AlWSe<sub>4</sub> (space group C2/m) by r2SCAN => unit-cell edge length a 11.46 Å, b 7.092 Å, c 6.482 Å, mass density 6.703 g cm⁻³, mean nearest-neighbour (NN) spacing 2.449 Å, β (conventional cell) 97.67 degrees
NiHg<sub>2</sub>TeO<sub>6</sub> (space group R-3), Cd<sub>Hg</sub> center, substituted fraction x = 1/8 by r2SCAN (remark: not the ground state) => unit-cell edge length a 5.486 Å, c 13.58 Å, average of the 3 shortest interatomic distances from the doping site 2.207 Å, lattice volume change on a per-atom basis -0.385 %
β-Nb<sub>2</sub>C (space group P-31m), Sc<sub>Nb</sub> center, substituted fraction x = 1/18 by r2SCAN => unit-cell edge length a 5.436 Å, c 4.970 Å, average of the 3 shortest interatomic distances from the doping site 2.257 Å, lattice volume change on a per-atom basis 0.750 %
Ga<sub>4</sub>Ir<sub>2</sub>RuSr (space group R-3m), Au<sub>Ru</sub> center, substituted fraction x = 1/4 by r2SCAN => unit-cell edge length a 4.231 Å, c 27.63 Å, average of the 8 shortest interatomic distances from the doping site 2.671 Å, lattice volume change on a per-atom basis 1.023 %
Hf<sub>8</sub>C<sub>4</sub>N<sub>3</sub> (space group C2/m), Nb<sub>Hf</sub> center (next to 4 C and 1 N), substituted fraction x = 1/16 by r2SCAN => unit-cell edge length a 9.148 Å, b 9.152 Å, c 6.469 Å, average of the 5 shortest interatomic distances from the doping site 2.264 Å, lattice volume change on a per-atom basis -0.664 %
Cr3Si-type PtV<sub>3</sub>, Zr<sub>V</sub> center, substituted fraction x = 1/24 by r2SCAN => unit-cell edge length a 4.815 Å, average of the 14 shortest interatomic distances from the doping site 2.861 Å, lattice volume change on a per-atom basis 1.987 %
PdPtSc<sub>2</sub> (space group P4/mmm), Y<sub>Sc</sub> center, substituted fraction x = 1/16 by r2SCAN => unit-cell edge length a 4.649 Å, c 3.329 Å, average of the 8 shortest interatomic distances from the doping site 2.946 Å, lattice volume change on a per-atom basis 1.266 %
CaTeO4 (space group Pbcn) by r2SCAN => unit-cell edge length a 5.234 Å, b 12.69 Å, c 5.004 Å
SnCoCuS<sub>4</sub> (space group Imma), Fe<sub>Co</sub> center, substituted fraction x = 1/4 by r2SCAN => unit-cell edge length a 7.008 Å, b 7.157 Å, c 9.993 Å, average of the 6 shortest interatomic distances from the doping site 2.354 Å, lattice volume change on a per-atom basis 0.412 %
Y<sub>2</sub>Mg (space group P4/mmm), Zr<sub>Y</sub> center (13-fold site), substituted fraction x = 1/16 by r2SCAN => unit-cell edge length a 3.684 Å, c 12.91 Å, average of the 13 shortest interatomic distances from the doping site 3.495 Å, lattice volume change on a per-atom basis -1.850 %
Al<sub>3</sub>Fe<sub>2</sub>Si (space group Fd-3m) by r2SCAN => unit-cell edge length a 10.67 Å [observed: a = 10.806 Å (single crystal, single-crystal X-ray diffraction)]
ZrO2 (space group Pca21), In substituting for Zr, 1 in 8 by r2SCAN => unit-cell edge length a 5.272 Å, b 5.109 Å, c 5.139 Å, average of the 7 shortest interatomic distances from the doping site 2.238 Å, lattice volume change on a per-atom basis 1.131 %